Calculated properties

* silicon dioxide (SiO2) [P-62c]: r2SCAN (remark: without LO-TO splitting) highest zone-center phonon frequency 1274 cm-1; vs lab value: SiO2 (rutile (stishovite), P42/mnm): highest zone-centre phonon 967 cm⁻¹ (Raman scattering)
* CdIn2PbP4 [I-42m], no spin: r²SCAN+rVV10 density 5.36 g/cm³, cohesive energy 3.14 eV/atom
* NaBa2CaHf3TaO12 [P1]: HSE06 theoretical band gap 4.6 eV
* praseodymium oxysulfide (Pr2O2S) [P-3m1]: r²SCAN+rVV10 change of the mean refractive index with pressure 2.83 10⁻³ per GPa, largest stress-optic coefficient 7.79 per TPa, largest acousto-optic figure of merit for longitudinal sound 2.27 10⁻¹⁵ s³/kg, largest Brillouin figure n⁷p²/ρv 164 10⁻⁹ m² s/kg
* CaAgI3 [C2/m], (100) surface: r2SCAN surface energy 0.1 J/m2
* Pd2Ga3Ge [P-4m2], spin-orbit: if heavy: r²SCAN with the coupling to phonons Sommerfeld coefficient γ in r2SCAN, with any correction for spin-orbit coupling 7.78 mJ/(mol K²)
* Zr3Ag (111) surface [Pm-3m]: r²SCAN+rVV10 work function 4.0 eV
* Ra2LuTaO6 [Fm-3m], gap: own, wavelength: 266, thickness: 500: r²SCAN with independent particles and PBE0's gap, at long wavelengths long-wave refractive index by independent particles 1.99, long-wave birefringence by independent particles 0.000
* GaSe2 [I41]: r2SCAN formation energy -0.5 eV/atom
* TiGe3O8 [Immm]: r2SCAN theoretical least direct gap 2.22 eV
* Be4BN2 [R-3m]: r2SCAN formation energy -0.7 eV/atom
* SnP2S6 [R3]: r²SCAN+rVV10 shear modulus 17 GPa, Young's modulus 42 GPa